Computed values

crystal & symmetry & system & lab value & theory & result \\
\hline
orthorhombic La4NiPt5Mn2Si8 & Fmm2 & - & - & GGA-PBEsol & density of states within about 0.4 eV of the Fermi level 0.534 states/eV per atom; spin polarisation near the Fermi level 2.16 %; largest spin moment on one atom 2.719 μB; energy of mixing from La2Ni3MnSi4 and La2Pt3MnSi4 in the P-4m2 structure -8.565 meV/atom \\
CaGe2O5 & Pbam & Se substituting for Ge (6-fold site), 1 in 8 & - & GGA-PBEsol & substitution energy 3.99 eV \\
tetragonal BaMg2As2 & I4/mmm & (100)-oriented surface, film thickness 12.9 Å & - & GGA-PBEsol & ionization potential 3.75 eV \\
La4Bi3Te & I4/mmm & - & - & r²SCAN & density of states within about 0.4 eV of the Fermi level 0.340 states/eV per atom \\
tetragonal La2Ni3IrGe4 & P4mm & neutral Ir-on-Ni antisite defect (5-fold site), 30 atoms per supercell & - & r2SCAN+rVV10 & density of states within about 0.4 eV of the Fermi level 0.629 states/eV per atom \\
tetragonal W2Ag2CuAl3 & P4mm & vanadium incorporated on the W sublattice (next to 4 Ag, 4 Al and 4 Cu), 1-in-8 replacement & - & r²SCAN & substitution energy -1.22 eV \\
rhombohedral LaHfP2 & R-3m & neutral Hf vacancy, 28 atoms per supercell & - & r²SCAN & density of states within about 0.4 eV of the Fermi level 0.248 states/eV per atom \\
monoclinic ordered Hf0.5Ti0.5GeO4 & Pm & N incorporated on the O sublattice (site 7 of 8), 1-in-32 replacement & - & SevenNet-0 (machine-learned potential) & substitution energy 4.66 eV \\
monoclinic chromium thiophosphate & C2/m & - & ordered moment = 2.8 μB (for Cr, give or take 0.1, at 3 K, by neutron diffraction, on a powder) & PBEsol+U+SOC & largest spin moment on one atom 3.218 μB; largest orbital moment on one atom, in size 0.022 μB \\
monoclinic ordered Cs0.5K0.5LiCdO2 & Cm & - & - & HSE & elastic Debye temperature 251.7 K \\
monoclinic Cs2TeO2F4 & C2/m & (010)-oriented surface, film thickness 12.5 Å & - & HSE & computed smallest direct gap 5.102 eV \\
Zn2SeS & R3m & - & - & HSE & computed band gap 2.58 eV \\